First-principles data

Within PET-MAD-S 1.6 (machine-learned potential), orthorhombic ordered Nb$_{0.75}$Ta$_{0.25}$O$_2$ (space group C222) (shear strain of +2.25% between the [100] and [001] directions) is found to have a strain-induced change in total energy of 4.016 meV atom⁻¹ and a shear stress component of 4.590 GPa. trigonal SnGe$_4$Si (space group P3m1) was studied in GFN1-xTB (tight binding), where its lowest Γ-point phonon frequency excluding acoustic modes (imaginary reported as negative) equals 35.63 cm^-1. chalcopyrite CuInSe2 (space group I-42d) (+1% biaxial strain in the (110) plane) was studied in DFT (PBE), where its cell volume per atom equals 25.8 Å3/atom. As measured, unstrained CuInSe2 (I-42d) has a volume of 24.29 Å³/atom (diffraction). Within DFT (PBEsol), rhombohedral AuSbTeSe (space group R3m) is found to have a density of states N(E) averaged over approximately E$_F$ ± 0.2 eV of 0.332 states/eV per atom and a ⟨v$_F$⟩ of 9.267 10⁵ m/s. tetragonal TiW$_3$Co$_8$ (space group P-4m2) was studied in DFT (PBE) (remark: doubtful: it includes the strain energy of another functional's geometry), where its ΔH$_f$ equals -0.04 eV per atom. Within PBE0@PBE, Hf2SnSiO8 (space group I-4m2) (+1% biaxial strain in the (001) plane) is found to have a calculated VBM–CBM gap of 6.09 eV. Within SevenNet-0+D3(BJ) (machine-learned potential), tetragonal AlNbO$_4$ (space group P-4m2) is found to have a lowest Γ-point phonon frequency excluding acoustic modes (imaginary reported as negative) of -112.7 cm^-1. monoclinic ordered GaP$_{0.5}$As$_{0.5}$ (space group Cm) was studied in DFT (PBE) (remark: without LO-TO splitting), where its highest phonon wavenumber at q = 0 (without LO–TO splitting) equals 348 cm^-1. Within GLLB-SC, Ruddlesden-Popper Sr$_2$SnO$_4$ (space group I4/mmm) is found to have a directionally averaged hole effective mass (harmonic mean) of 1.748 mₑ. Within DFT (PBE), FeAl2O4 (space group Fd-3m) (+2% uniaxial strain along [110]) is found to have a cell volume per atom of 9.9 Å3/atom. Measurements on unstrained FeAl2O4 (Fd-3m) find a volume of 9.69 Å³/atom (diffraction). MgCuPCl (space group I-4m2) was studied in PET-MAD-S 1.6 (machine-learned potential), where its lowest Γ-point phonon frequency excluding acoustic modes (imaginary reported as negative) equals 16.65 cm^-1. CuSe (space group P42/mmc) was studied in DFT (r2SCAN), where its density of states N(E) averaged over approximately E$_F$ ± 0.2 eV equals 0.339 states/eV per atom and its ⟨v$_F$⟩ equals 7.594 10⁵ m/s. trigonal Ga$_6$TeS$_2$Se$_3$ (space group P321) ((0001) biaxial strain, ε = -2.4%) was studied in PBE+D3(BJ), where its cell volume per atom equals 23.8 Å3/atom. Sr3CuFe2O6 (space group P4/mmm) (+1.5% uniaxial strain along [100]) was studied in DFT (PBE), where its cell volume per atom equals 13.9 Å3/atom. Within Stillinger-Weber (force field), orthorhombic ordered Cd$_{0.8}$Zn$_{0.2}$Te (space group Imm2) ((001) biaxial strain, ε = -1.5%) is found to have a cell volume per atom of 32.3 Å3/atom. Within PBE+U, RbK2CrF6 (space group Fm-3m) is found to have a max. atomic spin moment m$_s$ of 2.910 μB.